Sr4Mn4Sn3Ge (space group I4mm) was studied in DFT-PBEsol (remark: not the ground state; without LO-TO splitting), where its ω_max(Γ) equals 215 cm⁻¹.
PtIn2 (space group Fm-3m) (+2.4% biaxial strain in the (111) plane) was studied in BLYP, where its mean atomic volume equals 25 Å^3/atom. Experimentally, unstrained PtIn2 (Fm-3m) has a volume of 21.37 Å³/atom (diffraction).
Within r2SCAN+rVV10, GaSb3STe5 (space group R3m, rhombohedral) is found to have a mean atomic volume of 30 Å^3/atom.
Lu2Sc2S3O4 (space group Amm2, orthorhombic) was studied in DFT-PBEsol, where its bulk modulus equals 114 GPa.
Ca2Cu2NAs (space group P-6m2, hexagonal) was studied in hybrid DFT (HSE06), where its N(E) within ~0.2 eV of EF equals 0.042 states/eV per atom.
Within MN15-L, zircon-type ScAsO4 is found to have a computed minimum direct energy gap of 5.264 eV.
Within DFT (r2SCAN), MnCo2Ga3 (space group P4/mmm, tetragonal) (-3.6% biaxial strain parallel to (110)) is found to have a strain along the (110) plane normal of 2.550 %.
Within r2SCAN+rVV10, LuMgNO (space group P4/mmm, tetragonal) is found to have a formation energy of -2.5 eV atom⁻¹.